Calculated properties

According to r²SCAN, magnesium metastannate (Pna21, No. 33) has a volumetric mass density of 5.86 g cm⁻³ and a cohesive energy per atom of 4.97 eV atom⁻¹. At the HSE06+D3 level, tungsten ditelluride (P63/mmc, No. 194) shows an ε_inf of 15.39, a lowest optical phonon frequency at Γ of 35 1/cm and a highest zone-centre vibrational frequency including the LO shift of 264 1/cm. At the r2SCAN+rVV10 level, Se2TlY (R-3m, No. 166) shows a mh* along the heaviest direction of 0.44 m_0, a separation ΔE between the top valence band and the next lower band at the hole band edge of 1.12 eV, a smallest vertical gap to the next band up among states near the conduction band edge of 0.00 eV, a smallest energy separation to the next band among states near the valence band maximum of 1.03 eV, an absolute CBM offset between spin channels of 0.00 eV and a splitting between the spin-up and spin-down valence band maxima of 0.00 eV. According to r²SCAN, monoclinic BiLaOS2 has an ε_inf of 10.22. At the r2SCAN+rVV10 level, Br6Cu2Zr (Cm, No. 8) shows a net magnetization of 0.00 Bohr magnetons per atom. According to r²SCAN, CuAlSi2P4 (Pmn21) has a heat of formation of -0.38 eV atom⁻¹. At the r2SCAN, under hydrostatic pressure level, Cs2ZrF6 (Fm-3m) shows a hydrostatic bulk modulus of 15 GPa. According to r²SCAN, GeLaNi2Rh2 (Cmmm, No. 65) has a theoretical bandgap energy of 0.00 eV. At the r²SCAN level, ZrMoSb (I4/mmm) shows a volumetric mass density of 8.06 g cm⁻³, an E_hull (compound itself excluded from the hull) of 84 meV per atom, a cohesive energy per atom of 5.08 eV atom⁻¹ and a N(EF) of 0.27 per eV per atom. According to r²SCAN, thallium(I) orthovanadate (Imm2, No. 44) has a net magnetization of 0.00 Bohr magnetons per atom. According to r²SCAN, InPd3S2Sn (R-3m, No. 166) has a r2SCAN resistivity of a square wire of width 8 nm at 300 K of 63.2 μΩ·cm. According to r2SCAN+rVV10, paraguanajuatite (bismuth selenide) has a low-frequency dielectric constant of 57.9. In the lab, it shows a static permittivity of 113 (rhombohedral tetradymite, in the basal plane).